According to DFT-r2SCAN, YN (yttrium nitride) in P6$_{3}$/mmc has a vibrational free energy (50 K) of 58 meV/atom, a vibrational free energy (100 K) of 56 meV/atom, a vibrational free energy (200 K) of 47 meV/atom, a vibrational free energy (298 K) of 29 meV/atom, a vibrational free energy (600 K) of -62 meV/atom and a vibrational free energy (1000 K) of -241 meV/atom.

At the DFT-r2SCAN level, 2H-molybdenum disulfide in P6$_{3}$/mmc shows a band gap's slope at 300 K (by vibrations at a fixed lattice) of -0.17 meV/K, a band gap's zero point shift (by vibrations at a fixed lattice) of -40 meV and a band gap's shift at 300 K (by vibrations at a fixed lattice) of -70 meV.

According to r2SCAN+U, trirutile Cr$_{2}$MoO$_{6}$ has a highest phonon frequency of 811 cm-1, a mean phonon frequency of 410 cm-1, a Debye temperature of the mean phonon frequency of 787 K, a widest phonon gap of 31 cm-1, a zero point energy of 76.3 meV/atom and an isochoric specific heat at 298 K of 0.545 J/(g K).

According to r2SCAN and r2SCAN+rVV10, CsHoS$_{2}$ in R$\bar{3}$m has an electronic permittivity of 4.67, an ionic permittivity of 6.89, a refractive index of 2.16, a birefringence of 0.130, a reflectance below the gap of 0.135 and an electronic polarisability of 14.8 Å³ per formula unit.

According to r2SCAN+SOC, hole carriers in BaAu$_{2}$SnS$_{4}$ in I222 (remark: The undoped crystal's own electrons and holes change the coefficient by 10 μV/K or more up to 10¹⁸ per cm³ at 900 K, and the second set's often at heavier doping and lower temperature too. Those values hang on the gap, and on giving electrons and holes the same relaxation time. r2SCAN usually makes a gap too narrow. HSE06 gives these bands a gap of 1.46 eV) has a Seebeck coefficient at 300 K (doping 1e+18 per cm³) of 448 μV/K, a Seebeck coefficient at 300 K (doping 1e+19 per cm³) of 254 μV/K, a Seebeck coefficient at 300 K (doping 1e+20 per cm³) of 90 μV/K and a Seebeck coefficient at 300 K (doping 1e+21 per cm³) of 19 μV/K.

According to DFT-r2SCAN, HfZrTiPd4As4 in Pm (at 600 K) has a median free path (heat carriers) of 24 nm, a median speed (heat carriers) of 2.3 km/s and a median lifetime (heat carriers) of 8.4 ps.

According to r2SCAN+rVV10, BaGeSe$_{2}$ in Pmc2$_{1}$ (T/K = 600) has a lattice thermal conductivity (a) of 1.2 W/(m K), a lattice thermal conductivity (b) of 0.91 W/(m K) and a lattice thermal conductivity (c) of 0.85 W/(m K).

According to r2SCAN+U+rVV10, FeBr3 in R-3 (at 300 K) has a lattice thermal conductivity of 2.3 W/(m K), an isotopically pure lattice thermal conductivity of 2.3 W/(m K), a lattice thermal conductivity in 100 nm grains of 1.8 W/(m K), a lattice thermal diffusivity of 1.6 mm²/s, an isochoric heat capacity of 1.45 MJ/(m³ K) and a heat capacity weighted anharmonic linewidth percent of frequency of 2.3.

According to r2SCAN+SOC, electrons in Li2SnS3 in C2/c has a highest power factor over relaxation time (with a coefficient of at least 100 microvolt per K, 300 K) of 8.7 ×10¹⁰ W/(m K² s).

At the DFT-r2SCAN level, K$_{2}$Pd$_{3}$S$_{4}$ in Fddd (T/K = 300) shows a lattice thermal conductivity within one 100 nm grain (a) of 1.7 W/(m K), a lattice thermal conductivity within one 100 nm grain (b) of 1.8 W/(m K) and a lattice thermal conductivity within one 100 nm grain (c) of 0.28 W/(m K).

According to r2SCAN+rVV10, Ba$_{3}$ThSe$_{7}$ in Imm2 has a rms displacement along one axis at 298 K (Ba) of 0.110 Å, a rms displacement along one axis at 298 K (Th) of 0.085 Å and a rms displacement along one axis at 298 K (Se) of 0.113 Å.

At the DFT-r2SCAN level, Ba$_{2}$CuO$_{2}$Cl in R$\bar{3}$m shows a volume of 25 Å³/atom. Measurements on it find a volume of 24.99 Å³/atom (diffraction).

At the DFT-r2SCAN level, CuAlGeS4 in I-4 shows an electronic permittivity of 6.53, an ionic permittivity of 2.23, a refractive index of 2.56, a birefringence of 0.096, a reflectance below the gap of 0.191 and an electronic polarisability of 21.8 Å³ per formula unit.

According to DFT-r2SCAN, NaCdPO$_{4}$ (sodium cadmium phosphate) in Pnma has an electronic permittivity of 2.78, an ionic permittivity of 3.98, a refractive index of 1.67, a birefringence of 0.038, a reflectance below the gap of 0.062 and an electronic polarisability of 7.91 Å³ per formula unit.

According to DFT-r2SCAN, MoSBr in F$\bar{4}$3m has a strongest Raman line of 446 cm-1, a strongest Raman line percent of area of 35, a strongest Raman line efficiency of 2400 ×10⁻⁹ per cm per sr, a total Raman efficiency of 7000 ×10⁻⁹ per cm per sr and a mean electronic permittivity of 7.53.

At the r2SCAN+U and HSE06 level, ZnGaCrO4 in Imma shows an electronic permittivity of 4.00, an ionic permittivity of 5.81, a refractive index of 2.00, a birefringence of 0.051, a reflectance below the gap of 0.111 and an electronic polarisability of 8.64 Å³ per formula unit.